Calculated properties

1. monoclinic Ag₂CO₃, Sb(Ag), 1 of 12 replaced: HSE06 theoretical max. energy gap near E_F 1.521 eV, theoretical gap between the highest occupied and lowest unoccupied levels 1.521 eV [experiment: Ag2CO3 (P21/m): optical gap = 2.36 eV (from a Tauc plot for an indirect gap, at an unstated temperature, by diffuse reflectance, on a powder)]
2. triclinic PbSn₂ZnS₄ (P1): HSE06 theoretical energy gap 1.25 eV
3. orthorhombic WMo₄Ge₁₀ (Fmmm), Si(Ge) (next to 5 Ge, 2 Mo and 3 W), 1 of 30 replaced: r2SCAN substitution energy E_sub -0.48 eV
4. tetragonal TaNbZn₂ (P4mm): mBEEF theoretical energy gap 0.00 eV
5. trigonal BaGaSnH(112̄0) (P3m1), t_film = 6.8 Å: r2SCAN distance between the top and bottom atomic planes of the slab 6.629 Å, shortest interatomic distance 1.629 Å
6. W2SSe3 (Pmm2), neutral W vacancy (site 3 of 4), 24-atom cell: M05-2X (remark: doubtful: the moment doesn't fit the electron count, so bands are partly filled on this k-mesh) theoretical gap between the highest occupied and lowest unoccupied levels 0.000 eV, total magnetization of the cell 1 Bohr magnetons, maximum site-projected spin moment 0.340 Bohr magnetons
7. Y3Ni2AuIn3 (P-62m), (10-10) surface, 6.5 Å film: HSE06 theoretical energy gap 0.00 eV
8. keatite (SiO₂) (P4₃2₁2), B(Si) (site 1 of 2), 1 of 12 replaced: PBEsol+D3(BJ) total magnetization of the cell 1 Bohr magnetons, maximum site-projected spin moment 0.247 Bohr magnetons
9. Ti4Cu5Ag7 (P-43m): MACE-MPA-0 (machine-learned potential) maximum zone-centre vibrational frequency of the computational cell 210.3 1/cm
10. cubic PtPS (P2₁3), Se(S), 1 of 16 replaced: r2SCAN+SOC average DOS within approximately ±0.4 eV of the Fermi level 0.466 states/eV per atom
11. Zr5Ni2Pt (P-4m2): SevenNet-0 (machine-learned potential) ΔH_f -0.30 eV/atom
12. monoclinic MgBeSe₂ (Cm): PBEsol modulus of rigidity (Hill average) 26.21 GPa, VRH Young's modulus 68.73 GPa, Voigt-Reuss-Hill Poisson ratio ν_VRH 0.311, polycrystalline P-wave velocity 5.039 km s⁻¹, v_t (polycrystal) 2.638 km s⁻¹
13. tetragonal NpOSe(100) (P4/nmm), t_film = 3.8 Å: PBEsol average nearest-neighbor distance ⟨d_NN⟩ 2.423 Å, distance between the top and bottom atomic planes of the slab 2.951 Å, shortest interatomic distance 2.225 Å
14. rhombohedral SrB₂MnO₆ (R3̄): SCAN+rVV10 maximum site-projected spin moment 2.759 Bohr magnetons
15. Ti4MoIr3 (I4/mmm): PET-OMAD-S (machine-learned potential) stiffness matrix element C44 96.52 GPa, Voigt-Reuss-Hill Poisson ratio ν_VRH 0.327, polycrystalline P-wave velocity 5.152 km s⁻¹, v_t (polycrystal) 2.610 km s⁻¹, Debye temperature from elastic constants 356.0 K
16. Cr3Si-type Mo₃Pt, Ag(Pt), 1 of 8 replaced: r2SCAN+SOC substitution energy E_sub 2.05 eV
17. monoclinic Ba₂HgAsSb(010) (P2₁/m), t_film = 14.1 Å: r2SCAN ionization potential 3.84 eV
18. orthorhombic Zn₈SeTe₇ (Pmm2), Al(Zn) (site 5 of 6), 1 of 16 replaced: HSE06 (remark: doubtful: it includes the strain energy of another functional's geometry) substitution energy E_sub 1.55 eV
19. cubic LaYRuCu (F4̄3m): optB86b-vdW (remark: doubtful: it includes the strain energy of another functional's geometry) ΔH_f -0.22 eV/atom
20. Sc6Zr2Ag (P-62m): BEEF-vdW (remark: doubtful: it includes the strain energy of another functional's geometry) ΔH_f -0.05 eV/atom
21. rhombohedral KNa₂Au₃As₂ (R3̄m): HSE06 directional harmonic mean hole mass ⟨1/m_h*⟩⁻¹ 0.232 m0
22. hexagonal SrHSBr(112̄0) (P6₃mc), t_film = 11.7 Å: rev-vdW-DF2 ionization potential 5.86 eV
23. W3VS7Se (Pm): rVV10 average DOS within approximately ±0.4 eV of the Fermi level 0.325 states/eV per atom
24. rhombohedral Sc₄RhPd₂Au(101̄0) (R3̄m), t_film = 4.0 Å: PET-OMAD-S (machine-learned potential) γ_surf 1.46 J/m2
25. monoclinic SrV₃O₈(110) (C2/m), t_film = 14.0 Å: SOGGA electron affinity 4.61 eV
26. monoclinic Ga₂S₃, Be(Ga) (site 2 of 2), 1 of 12 replaced: PBEsol substitution energy E_sub 0.39 eV
27. hexagonal Co₂Ni₂InSb (P6̄m2): r2SCAN (remark: not the ground state) net magnetization 0.53 μB per atom
28. orthorhombic MoP₂(100) (Cmc2₁), t_film = 7.8 Å: PBEsol γ_surf 2.57 J/m2
29. tetragonal Mg₂Y₃ (P4/mmm): MS0 average DOS within approximately ±0.4 eV of the Fermi level 1.120 states/eV per atom
30. HfCu2Si2 (I4/mmm), (100) surface, 7.4 Å film: r2SCAN WF 4.76 eV
31. Mg2Zn4S5N (Pc), far pair: PBEsol pair interaction energy (negative = attractive) -0.233 eV
32. rhombohedral Hf₅S₈ (R3̄m), Se(S) (3-fold site), 1 of 16 replaced: r2SCAN substitution energy E_sub 0.52 eV